DFT results

## cubic Al<sub>3</sub>GaN<sub>4</sub> (space group P-43m), -1.5% isotropic strain within the (111) plane
LDA results
calculated band gap: 3.31 eV
observed: Al0.75Ga0.25N (alloy, wurtzite, P63mc): band gap 5.25 eV (film, 300 K, deep-UV photoluminescence)

## trigonal Hf<sub>2</sub>PtSSe<sub>5</sub> (space group P3m1)
rVV10 results
bulk modulus: 39 GPa

## tetragonal Na<sub>3</sub>O<sub>4</sub>Re (space group I-42m)
r2SCAN+D3(BJ) results
formation energy: -1.82 eV per atom

## BaPtZnIn (space group Cm)
PBEsol results
calculated band gap: 0.00 eV

## hexagonal GeIrTi (space group P-6m2), under uniaxial strain of +0.75% in the [0001] direction
PBEsol results
calculated band gap: 0.00 eV
observed: unstrained GeIrTi (Pnma): band gap 0 eV (a metal, no gap)

## rhombohedral Cd<sub>2</sub>MgO<sub>5</sub>Zn<sub>2</sub> (space group R3m)
PET-MAD-S 1.6 (machine-learned potential) results
shear modulus (Hill average): 29.07 GPa
Young's modulus (Hill average): 80.72 GPa
elastic constant C11: 156.4 GPa
elastic constant C12: 100.0 GPa
elastic constant C13: 90.40 GPa
elastic constant C33: 219.2 GPa

## cubic NSc<sub>3</sub>Zn (space group Pm-3m)
HSE06 results
formation energy: -1.08 eV per atom

## trigonal Al<sub>5</sub>As<sub>2</sub>InP<sub>4</sub> (space group P3m1)
PBEsol results
formation energy: -0.45 eV per atom

## CeHCl₂ (space group P6₃/mmc)
rVV10 results
volume: 21.9 Å³ per atom

## V2CrMoPt8 (space group Fmmm)
MACE-MPA-0 (machine-learned potential) results
remark: not the ground state
transverse speed of sound in a polycrystal: 2.583 km/s
elastic Debye temperature: 349.5 K

## trigonal CaO<sub>6</sub>PbSe (space group P312)
r2SCAN+rVV10 results
volume: 13.0 Å³ per atom

## trigonal Cu<sub>2</sub>LaO<sub>4</sub>Y (space group P-3m1)
r2SCAN results
volume: 16.7 Å³ per atom

## rhombohedral CN<sub>3</sub>Zr<sub>4</sub> (space group R-3m), shear strain of +1.5% between the [0001] and [1-100] directions
PET-MAD-S 1.6 (machine-learned potential) results
energy relative to the unstrained cell: 1.464 meV/atom
shear stress: 2.509 GPa

## tetragonal Ta<sub>3</sub>VW<sub>2</sub> (space group P4/mmm)
vdW-DF3-opt1 results
lowest optical phonon at the zone centre (negative if imaginary): 64.74 cm⁻¹

## tetragonal GaHfNbTi (space group P4mm)
HLE17 results
calculated band gap: 0.00 eV

## cubic NNi<sub>3</sub>Pt (space group Pm-3m)
BEEF-vdW results
density of states within about 0.4 eV of the Fermi level: 1.473 states/eV per atom